DFT results

Q: What does DFT (PBEsol) give for the hafnium zirconium carbide HfZrC2 (No. 123)?
A: The density of states within about 0.4 eV of the Fermi level is 0.154 states/eV per atom and the energy relative to the R-3m order is 1.169 meV/atom.

Measurements on unstrained SrWO4 (scheelite, I41/a) find a = 5.408, c = 11.932 Å and a density of 6.35 g/cm³ (calculated from X-ray cell).
Task: estimate the r2SCAN meta-GGA result for scheelite-type strontium tungstate (-1.5% biaxial strain parallel to (001)).
Answer: lattice constant a 5.364 Å, lattice constant c 12.10 Å, density 6.402 g/cm³, mean distance to the nearest neighbour 1.924 Å, shortest distance from W to its first shell of neighbours 1.793 Å and longest distance from W to its first shell of neighbours 1.793 Å

Task: estimate the vdW-DF2 result for Ca6Bi3Br2Cl (P31m).
Answer: volume 38.7 Å³/atom

In the lab, CsH (Fm-3m) shows a band gap of 4.4 eV (at zero pressure).
Q: What does DFT (PBEsol) give for rock-salt cesium hydride?
A: The computed smallest direct gap is 2.048 eV.

Task: estimate the DFT (PBE) result for a sheet of SnMgO2 (+3% uniaxial strain along a shortest lattice vector).
Answer: computed band gap 2.37 eV

Q: What does DFT (PBEsol) give for a two-dimensional (2D) nanosheet of Bi5SbS9 (strained +1% along both in-plane axes)?
A: The energy relative to the unstrained cell is 1.481 meV/atom and the mean in-plane stress, positive in tension is 0.904 N/m.

Task: estimate the rigid-ion Morse (force field) result for MgZn3O4 (Cc) (-1% biaxial strain in the (001) plane).
Answer: energy relative to the unstrained cell 1.033 meV/atom and mean in-plane stress, positive in tension -1.397 GPa

Q: What does rev-vdW-DF2 give for body-centered cubic gold?
A: The density of states within about 0.2 eV of the Fermi level is 0.288 states/eV per atom, the elastic constant C11 is 148.4 GPa, the elastic constant C12 is 159.0 GPa and the elastic constant C44 is 64.78 GPa.

Q: What does DFT (PBE) give for the tantalum niobium nitride TaNbN2 (No. 38)?
A: The density of states within about 0.4 eV of the Fermi level is 0.188 states/eV per atom.

Q: What does DFT (PBE) give for the zirconium ruthenium nitride ZrRu2N3 (No. 71)?
A: The density of states within about 0.2 eV of the Fermi level is 0.732 states/eV per atom.

Q: What does DFT (PBEsol) give for vacancy-ordered double perovskite potassium hexabromostannate (No. 225) (-0.8% biaxial strain parallel to (001))?
A: The mean electron mass is 0.28 m_e.

Task: estimate the DFT (PBE) result for tetragonal tungsten disilicide (-2.25% strain along the [100] axis, no transverse cell relaxation) (remark: doubtful: differences from other cells or methods may come from unequal k-meshes, smearings or other settings).
Answer: lowest optical phonon at the zone centre (negative if imaginary) 266.3 cm⁻¹

When GeO2 (rutile, P42/mnm) is measured, the optical gap is 5.35 eV (direct-allowed transition).
Q: What does HSE06@PBE give for germania (No. 20)?
A: The computed band gap is 5.35 eV.

Task: estimate the WC result for the hafnium tantalum silicide HfTa3Si4 (No. 6).
Answer: computed band gap 0.00 eV

Q: What does LDA+SOC give for the calcium silver arsenide CaAgAs (No. 189) (remark: doubtful: so small a gap may close between the k-points)?
A: The computed band gap is 0.08 eV.

Q: What does DFT (PBE) give for intermetallic PbSn (No. 166) (-1.5% biaxial strain parallel to (10-10))?
A: The volume is 30.1 Å³/atom.

Q: What does DFT (PBE) give for the vanadium nickel boride V7Ni6B8 (No. 175)?
A: The lattice constant a is 8.571 Å and the lattice constant c is 3.099 Å.

Q: What does LAK give for SiSn (No. 13)?
A: The computed band gap is 0.00 eV.

As measured, CdGa2Se4 (I-4) has an electron mass of 0.14 m_e (single crystal, 13 K, analysis of measured exciton spectra).
Q: What does DFT (PBEsol) give for defect chalcopyrite CdGa2Se4 (I-4)?
A: The mean electron mass is 0.13 m_e.

Task: estimate the PBE+U result for the cesium magnesium iron fluoride Cs3MgFe2F9 (No. 194).
Answer: volume 16.6 Å³/atom

Task: estimate the r2SCAN meta-GGA result for Cd4Hg2Se5Te (No. 156) (in the Hg2Zn4Se5Te lattice).
Answer: mean distance to the nearest neighbour 2.547 Å and mean distance from the Cd site to its 4 nearest neighbours 2.546 Å

Task: estimate the DFT-LDA result for Ni3AgCuIn (P-6m2) (at 10 GPa).
Answer: density of states within about 0.2 eV of the Fermi level 0.612 states/eV per atom

Q: What does PW91 give for intermetallic CaYAl8 (No. 65) ([010] axis strained uniaxially by +1.2%)?
A: The density of states within about 0.2 eV of the Fermi level is 0.516 states/eV per atom.

Task: estimate the HSE06@PBE result for the hafnium zirconium tin sulfide HfZrSnS6 (No. 156).
Answer: computed band gap 1.74 eV